Calculated properties

Rb2NaMoF6 (rubidium sodium molybdenum fluoride) (Fm-3m) by r²SCAN => atomic volume 15.9 Å3/atom; vs measured: volume = 16.08 Å³/atom (diffraction)
Mn2CrTiO6 (manganese chromium titanium oxide) (P1) by r²SCAN+U => magnetization M 0.20 μ_B/atom
γ-SrRh2As2 by r²SCAN+rVV10 => modulus of rigidity 35 GPa, tensile modulus 92 GPa
Zr2Mo2I5Cl9 (P1) by r²SCAN+U => mass density 3.45 g/cm^3
LaFeSb2 (lanthanum iron antimonide) (P4/nmm) by PBE => mass density 7.25 g/cm^3, decomposition energy (negative if stable) 83 meV atom⁻¹, cohesive energy per atom 4.21 eV/atom, Fermi-level density of states 0.75 per eV per atom
K3InBr3Cl (Pm-3m) by r²SCAN => mass density 3.01 g/cm^3, decomposition energy (negative if stable) 18 meV atom⁻¹, cohesive energy per atom 3.01 eV/atom
BaAg2C4 (barium silver carbide) (P6/mmm) by r²SCAN+rVV10 => enthalpy of formation 0.50 eV/atom
FeCrO2(OH)2 (Pm) by r²SCAN+U => bulk elastic modulus 160 GPa
Sr2Mn2NiAs3 (P63/mmc) by r²SCAN => atomic volume 22.4 Å3/atom
Re3Te2S2Cl (P-1) by r²SCAN+rVV10 => atomic volume 24.1 Å3/atom
intermetallic ErPt2Au (P4/mmm) by r²SCAN (remark: the crystal is unstable) => −ΔE_rxn for O2 uptake 9.48 eV per molecule
ZrNbSi (zirconium niobium silicide) (P-62m) by r²SCAN => mass density 6.50 g/cm^3, decomposition energy (negative if stable) 101 meV atom⁻¹, cohesive energy per atom 6.31 eV/atom, Fermi-level density of states 0.96 per eV per atom
Cs2AgCuTe4 (cesium silver copper telluride) (I-4m2) by r²SCAN => mass density 5.59 g/cm^3, decomposition energy (negative if stable) 56 meV atom⁻¹, cohesive energy per atom 2.73 eV/atom, Fermi-level density of states 0.44 per eV per atom
Na2ZrSe3 (sodium zirconium selenide) (P63/mcm) by PBE => calculated E_g (direct) 0.41 eV
intermetallic Tb6OsIr (I222), no spin by r²SCAN => atomic volume 26.0 Å3/atom
W2FeNiB2 (tungsten iron nickel boride) (Pmn21), no spin by r²SCAN => mass density 13.70 g/cm^3, cohesive energy per atom 6.58 eV/atom, Fermi-level density of states 0.34 per eV per atom
Cs2Zn3S4 (cesium zinc sulfide) (Ccce) by HSE06 => calculated band gap E_g 3.88 eV
MoMn4B5 (P-1) by r²SCAN => maximum local magnetic moment 2.55 μB, net magnetization 1.24 T, abs((N_↑ − N_↓)/(N_↑ + N_↓)) at E_F 28 %, energy advantage of parallel spin alignment over the best alternative arrangement 46.4 meV per magnetic atom
KNaCdTe2 (potassium sodium cadmium telluride) (P3m1) by r²SCAN => enthalpy of formation -0.97 eV/atom
MnAs2O6 (P-31m) by r²SCAN => enthalpy of formation -1.53 eV/atom
NpB2 (neptunium boride) (P6/mmm) by PBE => mass density 13.13 g/cm^3, decomposition energy (negative if stable) -62 meV atom⁻¹, cohesive energy per atom 6.32 eV/atom, Fermi-level density of states 0.74 per eV per atom; vs measured: density = 12.47 g/cm³ (hexagonal, theoretical density)
NaOCN (I-4) by PBE => mass density 1.43 g/cm^3, decomposition energy (negative if stable) 49 meV atom⁻¹, cohesive energy per atom 5.25 eV/atom
LiMnSb (lithium manganese antimonide) (P4/nmm) by r²SCAN+rVV10 => atomic volume 19.4 Å3/atom
CsSH (Pmc21) by r²SCAN => mass density 3.49 g/cm^3, decomposition energy (negative if stable) -182 meV atom⁻¹, cohesive energy per atom 2.93 eV/atom
Bi2ThO4F2 (C2/m) by r²SCAN => enthalpy of formation -2.65 eV/atom
BaSiO3 (Pnma) by PBE => atomic volume 16.6 Å3/atom
CdPoO3 (Pna21) by r²SCAN+rVV10 => enthalpy of formation -1.23 eV/atom
MgNiSi (magnesium nickel silicide) (Cmcm) by PBEsol => atomic volume 13.3 Å3/atom
Na3TaS4 (sodium tantalum sulfide) (I-43m) by PBE => atomic volume 23.5 Å3/atom
BeIn2S4 (beryllium indium sulfide) (I-42m) by HSE06 => atomic volume 22.8 Å3/atom
RbHgI3 (R-3) by r²SCAN => atomic volume 50.6 Å3/atom
LaAgO2 (lanthanum silver oxide) (P63/mmc) by r²SCANh => atomic volume 19.4 Å3/atom